trigonal CdMgSSe(11-20) surface in #156, 4.2 Å film by PBEsol -> E_vac − E_CBM 3.6 eV
B1 zirconium(IV) carbide by RPBE -> DOS near EF (about ±0.2 eV) 0.153 states/eV per atom, mean Fermi velocity ⟨vF⟩ 5.624 10⁵ m/s
rhombohedral CuIrSc4Zn2 in #166, Zr_Sc defect (next to 1 Cu, 3 Ir and 4 Zn), 1 in 16 by AM05 (remark: doubtful: the average over energy may be far from the value at the Fermi level itself, and can even change the other way) -> DOS near EF (about ±0.4 eV) 0.688 states/eV per atom
monoclinic AlGa2In2N6Sc in #8 by PBE -> crystal density 5.429 g/cm³, average nearest-neighbor distance ⟨dNN⟩ 2.004 Å, length of lattice vector a 12.31 Å, b lattice parameter 3.360 Å, c-axis lattice parameter 8.021 Å, angle β between the conventional lattice vectors a and c 104.5 °
LiC in Immm, neutral Li vacancy, 32-atom cell, C-rich by r2SCAN (remark: doubtful: it includes the strain energy of another functional's geometry) -> formation energy 4.3 eV
tetragonal MgO (magnesium monoxide) in #136, (100)-oriented surface, 5.6 Å film by PBE -> surface energy 0.8 J m⁻²; vs observed: MgO (periclase, Fm-3m): surface energy = 1.2 J/m² (single crystal, (100) face, 298 K, cleavage)
monoclinic MoS4W in #12, freestanding sheet, 2 layers by PBE+D3(BJ) -> E_vac − E_VBM 5.4 eV
CuSnO2 in P4mm, sheet, 3 layers by rev-vdW-DF2 -> cleaving energy 0.3 J m⁻²
TaNb in Cmme, (010) surface, 7.0 Å film by PBE -> average nearest-neighbor distance ⟨dNN⟩ 2.807 Å, film thickness (nucleus to nucleus) 4.556 Å, smallest interatomic separation 2.797 Å
orthorhombic BiSeCl (bismuth selenide chloride) in #62, (001)-oriented surface, 11.2 Å film by AM05 -> E_vac − E_VBM 5.8 eV
orthorhombic Cl4CsK2Na in #38 by rSCAN (remark: doubtful: it includes the strain energy of another functional's geometry) -> mixing enthalpy with respect to Cmcm CsKCl2 and Cmcm NaKCl2 40.50 meV/atom
fluorite CdF2 in Fm-3m, (111) surface, 6.2 Å film by PBEsol -> E_vac − E_CBM 5.0 eV; vs observed: CdF2 (fluorite, Fm-3m): electron affinity = 4 eV (single crystal, photoemission yield)
Nb2CSn MAX phase in P63/mmc, P substituting for C, 1 in 8 by PBEsol (remark: doubtful) -> substitution energy 0.6 eV
trigonal NbSe3TeW in #156, Te_Nb[0] defect, 24-atom cell by rev-vdW-DF2 -> DOS near EF (about ±0.4 eV) 0.323 states/eV per atom
trigonal Ge3Si2Sn in #156, Ge_Sn[0] defect, 24-atom cell, from the pure elements by LDA (remark: doubtful: it includes the strain energy of another functional's geometry) -> formation energy -0.2 eV
monoclinic Ni3Sn2Zn2(001) surface in #12, 4.7 Å film by PBEsol -> calculated energy band gap 0.0 eV
orthorhombic Mo2S3Se in #25, Se_i[0] defect, 24-atom cell by GFN1-xTB (tight binding) -> calculated widest gap in the density of states around EF 0.310 eV, calculated energy gap between occupied and unoccupied states 0.310 eV; vs observed: Mo2S3Se (alloy, P63/mmc): optical gap = 1.79 eV (1 layer, photoluminescence)
rocksalt calcia(110) surface in #225, 10.2 Å film by PBE+D3(BJ) -> E_vac − E_VBM 3.6 eV
trigonal In2NP(11-20) surface in #156, 5.7 Å film by PBEsol -> surface energy 0.6 J m⁻²
monoclinic GeN4Si2 in #6, V_Ge[0] defect (site 1 of 2), 42-atom cell by PBEsol -> average nearest-neighbor outward relaxation at the defect site 0.014 Å, greatest distance moved by any host atom 0.134 Å
trigonal CuILuN(11-20) surface in #156, 5.6 Å film by PBEsol -> calculated direct gap Eg,dir 1.193 eV
monoclinic zirconium oxide in #14, V_O[0] defect (3-fold site), 24-atom cell by PBE -> average nearest-neighbor outward relaxation at the defect site 0.000 Å, greatest distance moved by any host atom 0.090 Å
InGa3AlAs5 in Cm, neutral Ga vacancy (site 3 of 3), 30-atom cell by vdW-DF-cx (remark: doubtful) -> cell spin magnetic moment 0.997 μB
Pb2SeTe in R-3m, Al substituting for Pb, 1 in 14 by BLYP (remark: doubtful: it includes the strain energy of another functional's geometry) -> substitution energy 0.7 eV
PtPdGe2 in Pmn21, (100) surface, 9.1 Å film by r2SCAN -> DOS near EF (about ±0.2 eV) 0.448 states/eV per atom
cubic AlCo2Fe in #225 by EAM (force field) -> volume 12 Å³/atom
Cr3Si-type AlMo3 by PBE -> DOS near EF (about ±0.4 eV) 0.451 states/eV per atom
monoclinic GeN8Si4Zr in #6 by PBE0 (remark: doubtful: it includes the strain energy of another functional's geometry) -> mixing enthalpy with respect to Pm GeSi2N4 and Pm ZrSi2N4 28.16 meV/atom
orthorhombic GeNiTi in #62 by MACE-MPA-0 (machine-learned potential) -> heat of formation -0.7 eV/atom
hexagonal MoS4Ta in #187 by optB86b-vdW -> DOS near EF (about ±0.4 eV) 0.332 states/eV per atom
cubic PdSbTe in #198 by PET-OMat-S (machine-learned potential) -> volume 24 Å³/atom; vs observed: volume = 23.27 Å³/atom (diffraction)
orthorhombic N3NaSi2(110) surface in #36, 9.5 Å film by CHGNet 0.3.0 (machine-learned potential) -> surface energy 1.1 J m⁻²